Computed values

TaNi$_2$B$_4$ in Immm / r2SCAN meta-GGA / D$_{calc}$ 9.451 g/cm3 / average nearest-neighbor distance 1.937 Å / lattice parameter a 3.028 Å / unit-cell parameter b 3.182 Å / unit-cell edge length c 12.46 Å / ⟨d$_{NN}$⟩ (Ni site, 7-fold coordination) 2.194 Å
Ca$_6$S$_5$Se in C2/m, -2% strain applied along the [100] axis / DFT-LDA / strain energy 2.760 meV per atom / longitudinal stress in uniaxial tension (+) or compression (−) -1.975 GPa
Hf$_4$CoAg in P4/mmm / HSE06 hybrid DFT / calculated band-gap energy 0.00 eV
BiAlF$_6$ in R$\bar{3}$, constrained to the BiGaF$_6$ lattice / HSE06 hybrid DFT / calculated band-gap energy 7.07 eV
Ti2Nb2SeS in Imma, +3.38% shear strain between [010] and [001] / r2SCAN+D3(BJ) / density of states within about 0.4 eV of the Fermi energy 0.588 states/eV per atom / strain energy 2.297 meV per atom / shear stress τ 1.262 GPa
SnGeSTe in Pm, under biaxial strain of +1% in the (100) plane, other dimensions fixed / rev-vdW-DF2 / strain energy 1.528 meV per atom / mean in-plane stress (negative in compression) 0.808 GPa
TiAgAl$_5$ in P4/mmm / r2SCAN meta-GGA / atomic volume 16.9 Å³/atom
BaFeSO in P2$_1$/m / DFT (PBEsol) (remark: doubtful: it relaxed to a cell whose proportions differ from the given one's by over 8%) / B$_0$ 67 GPa
Cu3Sn in P63/mmc, +3% biaxial strain in the (11-20) plane / BEEF-vdW / atomic volume 15.4 Å³/atom [lab value: unstrained Cu3Sn (Cmcm): volume = 14.27 Å³/atom (293 K, diffraction)]
3R-NbSe$_2$ in R3m / r2SCAN+D3(BJ) / atomic volume 22.0 Å³/atom [lab value: volume = 21.62 Å³/atom (diffraction)]
MgCdSSe in Pmm2, P = 0.5 GPa / DFT (PBEsol) (remark: without LO-TO splitting) / maximum zone-center phonon frequency (no LO-TO splitting) 340 1/cm
WPdPt in Cmcm / LDA (VWN) / calculated band-gap energy 0.00 eV
La$_2$RuLi$_3$ in R$\bar{3}$m / SevenNet-0 (machine-learned potential) (remark: doubtful: the cell is unstable against strain in DFT) / elastic stiffness constant C$_{44}$ 18.23 GPa / polycrystalline Poisson's ratio ν (Hill average) 0.389
Zr$_6$C$_2$O in P$\bar{3}$1m / optB88-vdW / atomic volume 16.8 Å³/atom
Ca$_3$AlGa$_2$Si$_2$NbO$_{14}$ in C2, +0.5% strain applied along the [100] axis / r2SCAN meta-GGA / lowest ω$_{opt}$(Γ) (< 0 if imaginary) 58.55 1/cm / ε$_∞$ (isotropic average) 3.286 / direction-averaged n(0) 1.813
Ge2SnTa in P3m1, no. 156 / HSE06 hybrid DFT / formation energy from the elements 0.33 eV/atom
MgSc3Cu2 in P4/mmm / DFT (PBEsol) / in-plane ρ$_0$ × λ (⊥ c) 12.25 10⁻¹⁶ Ω m² / c-axis resistivity scaling figure of merit (ρ$_{0λ}$) 18.20 10⁻¹⁶ Ω m² / polycrystalline Poisson's ratio ν (Hill average) 0.260 / longitudinal sound speed in the polycrystalline material 5.447 km/s / polycrystalline transverse sound velocity 3.103 km/s / θ$_D$ from the mean sound velocity 386.9 K
BaMgO2 in P4/mmm / DFT-LDA (remark: doubtful: it includes the strain energy of another functional's geometry) / ΔH$_{mix}$ relative to MgO (Fm$\bar{3}$m) and BaO (Fm$\bar{3}$m) 650.4 meV per atom
MgRhZn in Imma / MACE-MPA-0 (machine-learned potential) / B$_0$ 96 GPa
V$_4$WRu in Cmmm / PET-MAD-S 1.6 (machine-learned potential) / shear modulus (VRH average) 69.77 GPa / E$_{VRH}$ 185.3 GPa / polycrystalline Poisson's ratio ν (Hill average) 0.328 / longitudinal sound speed in the polycrystalline material 5.267 km/s / polycrystalline transverse sound velocity 2.664 km/s / θ$_D$ from the mean sound velocity 371.1 K
MoGe in P4/nmm / r2SCAN meta-GGA / θ$_D$ from the mean sound velocity 498.9 K
TiGa2Al3 in P-4m2 / TM / formation energy from the elements -0.24 eV/atom
YScB4 in Immm / vdW-DF-cx / density of states within about 0.2 eV of the Fermi energy 0.333 states/eV per atom
Hf2NS in P63/mmc / DFT (PBEsol) / elastic stiffness constant C$_{33}$ 321.5 GPa / elastic stiffness constant C$_{44}$ 147.1 GPa / polycrystalline Poisson's ratio ν (Hill average) 0.275 / longitudinal sound speed in the polycrystalline material 5.333 km/s / polycrystalline transverse sound velocity 2.971 km/s / θ$_D$ from the mean sound velocity 408.5 K